- YNiAl4 (space group Cmcm): the RPA on formation and cohesion (on PBEsol's orbitals) ΔEf^RPA -0.57 eV per atom [expt.: formation enthalpy = -327 kJ/mol, or -0.5649 eV/atom (high-temperature direct synthesis calorimetry)]
- InNaPb (space group P4/nmm): DFT-r2SCAN enthalpy of formation -0.21 eV per atom
- C₂CuKN₂ (space group C2/m): DFT-r2SCAN net magnetic moment μ 0.00 μB per atom
- Co₉In₂Lu₃ (space group Cmmm): DFT-r2SCAN (remark: the magnetic order is undecided) net magnetic moment μ 1.01 μB per atom
- O₅ReTl₃ (space group P6₃mc): DFT-r2SCAN volume 21.0 A^3/atom
- AuIn₂ (space group I4/mmm): DFT-r2SCAN net magnetic moment μ 0.00 μB per atom
- F₆PbPt (space group R-3m): DFT-PBE net magnetic moment μ 0.00 μB per atom
- Sc₃Si₈Zr (space group Pmm2): DFT-r2SCAN net magnetic moment μ 0.00 μB per atom
- silver(I) telluride (Ag₂Te) (space group Cmcm): DFT-PBE volume 28.2 A^3/atom [expt.: Ag2Te (P21/c): volume = 22.58 Å³/atom (295 K, diffraction)]
- Cu₈Na₂Se₅ (space group C2): DFT-HSE06 net magnetic moment μ 0.00 μB per atom
- AgCsF₃ (space group I4/mcm): r2SCAN+rVV10 enthalpy of formation -2.13 eV per atom
- TlVI3 (space group P63/mmc): r2SCAN+U+rVV10 largest site-resolved magnetic moment 2.64 Bohr magnetons, saturation magnetization 0.00 T, min(E_non-FM) − EFM -72 meV per magnetic atom
- Ag₅AsS₄ (space group Cmc2₁): DFT-PBE volume 22.2 A^3/atom
- CsRu2P2 (space group I4/mmm): DFT-r2SCAN volumetric mass density 5.74 g/cm^3, decomposition energy ΔEd (compound minus competing phases) -95 meV/atom, crystal binding energy relative to isolated atoms 4.75 eV per atom, DOS at EF 0.45 per eV per atom
- NaSrYI6 (space group P-31c): DFT-PBE volumetric mass density 3.94 g/cm^3, decomposition energy ΔEd (compound minus competing phases) 20 meV/atom, crystal binding energy relative to isolated atoms 3.12 eV per atom
- O₆Ta₂V (space group Pnnm): DFT-r2SCAN net magnetic moment μ 0.00 μB per atom
- Ba₂HSb (space group R-3m): DFT-PBE enthalpy of formation -0.71 eV per atom
- boron trioxide (B₂O₃) (space group I2₁3): DFT-r2SCAN theoretical Eg^dir 6.95 eV
- vanadium(III) fluoride (VF₃) (space group P6/mmm): r2SCAN+U net magnetic moment μ 0.00 μB per atom
- KF·5H₂O (space group P1), without spin polarization: r2SCAN+rVV10 volume 7.3 A^3/atom
- berlinite (aluminium phosphate): G₀W₀@r2SCAN, before the exciton theoretical QP gap Eg (G₀W₀, no e–h interaction) 9.70 eV
- platinum(IV) oxide (PtO₂) (space group I4₁/amd), without spin polarization: r2SCAN+rVV10 volumetric mass density 10.16 g/cm^3, crystal binding energy relative to isolated atoms 4.28 eV per atom, DOS at EF 0.325 per eV per atom [expt.: PtO2 (phase not stated): density = 10200 kg/m³ (298 K)]
- NaNi₂O₄ (space group Imma): r2SCAN+U volume 10.3 A^3/atom
- Nb₂PdTa₂ (space group Fmmm): DFT-r2SCAN modulus of rigidity (G) 42.5 GPa, Young's modulus E 119 GPa